{"formula": "Si2GeC3", "sg": "Cm, monoclinic", "case": "Cm chemical order, 50% hetero-pairs", "xc": "DFT (r2SCAN)", "unit cell dimension a [Å]": 31.17, "b-axis length [Å]": 3.129, "cell parameter along the c axis [Å]": 5.416, "mass per unit volume [g cm⁻³]": 4.209, "mean distance to the closest neighbouring atom [Å]": 1.897, "lattice parameter β (conventional cell) [deg]": 100.0}
{"formula": "Ga6Pd2Ni2Ca", "sg": "Amm2, orthorhombic", "xc": "PET-OMat-S (machine-learned potential)", "volume [Å^3/atom]": 16.3}
{"formula": "InFe6Si", "sg": "R-3m, rhombohedral", "case": "at the lattice parameters of Fe6AlSi", "xc": "DFT (r2SCAN)", "average DOS within approximately ±0.2 eV of the Fermi level [states/eV per atom]": 0.691, "degree of spin polarisation around EF [%]": -44.76, "maximum local spin moment [Bohr magnetons]": 2.562}
{"formula": "SrCsH3", "sg": "Pm-3m, cubic", "case": "uniaxially strained by +2% along [001]", "xc": "HSE06@PBE", "calculated Eg^dir [eV]": 3.793}
{"formula": "FeMn5Pt6", "sg": "C2/m, monoclinic", "xc": "BEEF-vdW", "magnetic moment per atom [μB per atom]": 1.89}
{"formula": "Sn7Pd2Y3", "sg": "R-3m, rhombohedral", "xc": "DFT (r2SCAN)", "average DOS within approximately ±0.4 eV of the Fermi level [states/eV per atom]": 0.553}
{"formula": "LiHg2GaTe4", "sg": "I-42m", "xc": "r²SCANh", "calculated Eg^dir [eV]": 1.256}
{"formula": "Pd3Au2Al", "sg": "Cmmm", "case": "-3% biaxial strain in the (001) plane", "xc": "DFT (r2SCAN)", "volume [Å^3/atom]": 15.4}
{"formula": "ordered Be2Hf0.25Zr0.75", "sg": "Fmmm, orthorhombic", "xc": "DFT (PBEsol)", "average DOS within approximately ±0.4 eV of the Fermi level [states/eV per atom]": 0.676}
{"formula": "ordered GaTe0.5S0.5", "sg": "P3m1, trigonal", "case": "P3m1 chemical order, 17% hetero-pairs", "xc": "DFT-LDA", "remark": "doubtful: it includes the strain energy of another functional's geometry", "E_f [eV/atom]": -0.44}
{"formula": "ordered ZrRu2Sn0.25Ge0.75", "sg": "Pm-3m, cubic", "case": "at the lattice parameters of Ti4Ru8SnGe3", "xc": "hybrid DFT (HSE06)", "calculated Eg^dir [eV]": 0.692}
{"formula": "SnPd3", "sg": "Fm-3m, cubic", "case": "at the lattice parameters of Li3Sn", "xc": "hybrid DFT (HSE06)", "calculated band gap [eV]": 0.00}
{"formula": "antiperovskite Li3SeH", "case": "biaxial ε∥ = +1%, (111) plane", "xc": "hybrid DFT (HSE06)", "unit cell dimension a [Å]": 3.940, "mass per unit volume [g cm⁻³]": 2.737, "mean distance to the closest neighbouring atom [Å]": 2.131, "minimum first-shell distance around H [Å]": 1.970, "d_max from H to its first coordination shell [Å]": 1.970, "(111) out-of-plane strain [%]": -0.354, "experiment": "unstrained Li3SeH (cubic antiperovskite, Pm-3m): a = 3.974 Å (300 K, powder XRD)"}
{"formula": "BSF", "sg": "Amm2, orthorhombic", "xc": "r²SCAN+D3(BJ)", "E_f [eV/atom]": -1.57}
{"formula": "tetragonal cesium lead bromide", "case": "uniaxially strained by -3% along [001]", "xc": "r²SCAN+D3(BJ)", "mh* (harmonic average over directions) [m₀]": 0.209, "experiment": "unstrained CsPbBr3 (Pnma): hole mass = 0.24 m_e (single crystal, angle-resolved photoelectron spectroscopy)"}
{"formula": "LaSr2O3F", "sg": "P4/nmm, tetragonal", "xc": "CAM-B3LYP", "calculated band gap [eV]": 6.15}